{"compound": "K2CdZrO4", "space_group": "I-4, no. 82", "system": "using the K2CdTiO4 cell parameters", "method": "r2SCAN+D3(BJ)-ATM", "remark": "without LO-TO splitting", "ω_max(Γ) [cm^-1]": 733}
{"compound": "ordered GaAs0.25Sb0.75", "space_group": "P3m1, no. 156", "method": "PET-OMat-S (machine-learned potential)", "remark": "without LO-TO splitting", "ω_max(Γ) [cm^-1]": 233}
{"compound": "HgSbP", "space_group": "Cm", "system": "+0.8% uniaxial strain along [010]", "method": "r2SCAN+D3(BJ)", "remark": "without LO-TO splitting", "ω_max(Γ) [cm^-1]": 352}
{"compound": "Ga5N3As2", "space_group": "R3m, no. 160", "system": "+2% biaxial strain in (10-10), no Poisson relaxation", "method": "CHGNet 0.3.0 (machine-learned potential)", "remark": "without LO-TO splitting", "ω_max(Γ) [cm^-1]": 513}
{"compound": "MgRh2Al", "space_group": "P4/mmm, no. 123", "method": "HSE06", "remark": "without LO-TO splitting", "ω_max(Γ) [cm^-1]": 371}
{"compound": "BaHfSb2", "space_group": "R-3m, no. 166", "system": "using the BaHfAs2 cell parameters", "method": "r2SCAN", "remark": "without LO-TO splitting", "ω_max(Γ) [cm^-1]": 188}
{"compound": "B2 TiRu", "system": "sheared by +4.5% between the [001] and [110] axes", "method": "vdW-DF2", "remark": "without LO-TO splitting", "ω_max(Γ) [cm^-1]": 212}
{"compound": "TiSiC2", "space_group": "R3m, no. 160", "method": "PET-OMat-S (machine-learned potential)", "remark": "without LO-TO splitting", "ω_max(Γ) [cm^-1]": 734}
{"compound": "CsInTe2", "space_group": "I-4m2", "method": "MACE-MPA-0 (machine-learned potential)", "remark": "without LO-TO splitting", "ω_max(Γ) [cm^-1]": 145}
{"compound": "AuLiCu2", "space_group": "P4/mmm, no. 123", "method": "PET-OMAD-S (machine-learned potential)", "remark": "without LO-TO splitting", "ω_max(Γ) [cm^-1]": 418}
{"compound": "wolframite-type MgWO4", "space_group": "P2/c", "system": "+2% biaxial strain in the (001) plane", "method": "PET-OMAD-S (machine-learned potential)", "remark": "without LO-TO splitting", "ω_max(Γ) [cm^-1]": 879, "measured": "unstrained MgWO4 (P2/c): highest zone-centre phonon 917 cm⁻¹ (Raman spectroscopy)"}
{"compound": "SrAg3Si2", "space_group": "P6/mmm, no. 191", "method": "SevenNet-0 (machine-learned potential)", "remark": "without LO-TO splitting", "ω_max(Γ) [cm^-1]": 270}
{"compound": "In2HgTe2", "space_group": "P21/m, no. 11", "method": "r2SCAN", "remark": "without LO-TO splitting", "ω_max(Γ) [cm^-1]": 118}
{"compound": "KLi2F3", "space_group": "Immm, no. 71", "method": "LDA", "remark": "without LO-TO splitting", "ω_max(Γ) [cm^-1]": 519}
{"compound": "Hf3C", "space_group": "Immm, no. 71", "system": "using the Ti3C cell parameters", "method": "r2SCAN", "remark": "without LO-TO splitting", "ω_max(Γ) [cm^-1]": 809}
{"compound": "PdIn", "space_group": "P63/mmc, no. 194", "method": "SevenNet-0 (machine-learned potential)", "remark": "without LO-TO splitting", "ω_max(Γ) [cm^-1]": 190}
{"compound": "Au2SbTe", "space_group": "Amm2, no. 38", "method": "PBEsol", "remark": "without LO-TO splitting", "ω_max(Γ) [cm^-1]": 163}
{"compound": "Ge3Si", "space_group": "Pmma", "system": "+1.5% biaxial strain in the (010) plane", "method": "Tersoff (force field)", "remark": "without LO-TO splitting", "ω_max(Γ) [cm^-1]": 420}
{"compound": "Zr3Ga", "space_group": "Pm-3n, no. 223", "method": "MACE-MPA-0 (machine-learned potential)", "remark": "without LO-TO splitting", "ω_max(Γ) [cm^-1]": 137}
{"compound": "Mg3Pt2Au", "space_group": "P4/mmm, no. 123", "system": "+1.5% equibiaxial strain in (110)", "method": "HSE06", "remark": "without LO-TO splitting", "ω_max(Γ) [cm^-1]": 310}
{"compound": "Ta3Ru", "space_group": "P4/mmm, no. 123", "method": "PBEsol", "remark": "without LO-TO splitting", "ω_max(Γ) [cm^-1]": 200}
{"compound": "CaMg2P2", "space_group": "P-3m1", "system": "-3.6% uniaxial strain along [0001]", "method": "PBEsol", "remark": "without LO-TO splitting", "ω_max(Γ) [cm^-1]": 325}
{"compound": "Ti3Se2S4", "space_group": "C2/m, no. 12", "system": "at 2 GPa", "method": "rVV10", "remark": "without LO-TO splitting", "ω_max(Γ) [cm^-1]": 350}
{"compound": "ordered Cs0.75Rb1.25S", "space_group": "Pm, no. 6", "method": "r2SCAN", "remark": "without LO-TO splitting", "ω_max(Γ) [cm^-1]": 187}
{"compound": "BaHg2", "space_group": "Imma, no. 74", "system": "using the BaIn2 cell parameters", "method": "r2SCAN", "remark": "doubtful; without LO-TO splitting", "ω_max(Γ) [cm^-1]": 102}
{"compound": "NiCu3In2", "space_group": "P-3m1, no. 164", "system": "+2.4% equibiaxial strain in (10-10)", "method": "PBEsol", "remark": "without LO-TO splitting", "ω_max(Γ) [cm^-1]": 199}
{"compound": "MnPt2Ga", "space_group": "P4/mmm, no. 123", "method": "PBEsol", "remark": "not the ground state; without LO-TO splitting", "ω_max(Γ) [cm^-1]": 225}
{"compound": "Cs2K2OCl2", "space_group": "I4/mmm, no. 139", "method": "vdW-DF-C09", "remark": "without LO-TO splitting", "ω_max(Γ) [cm^-1]": 317}
{"compound": "BN", "space_group": "P-6m2, no. 187", "system": "+1% strain applied along the [0001] axis", "method": "GFN1-xTB (tight binding)", "remark": "without LO-TO splitting", "ω_max(Γ) [cm^-1]": 1255, "measured": "unstrained BN (hexagonal, P63/mmc): highest zone-centre phonon 1370 cm⁻¹ (Lorentz oscillator parameters from literature infrared data)"}
{"compound": "In3GaAl2N6", "space_group": "P3m1", "method": "MACE-MPA-0 (machine-learned potential)", "remark": "without LO-TO splitting", "ω_max(Γ) [cm^-1]": 738}
{"compound": "Na2SeO4", "space_group": "I-42m", "system": "on the lattice of Na2TeO4", "method": "PBEsol", "remark": "doubtful: two programs disagree under PBEsol; without LO-TO splitting", "ω_max(Γ) [cm^-1]": 826}
{"compound": "Ti3Ru2Ir", "space_group": "P4/mmm, no. 123", "method": "PET-OMAD-S (machine-learned potential)", "remark": "without LO-TO splitting", "ω_max(Γ) [cm^-1]": 334}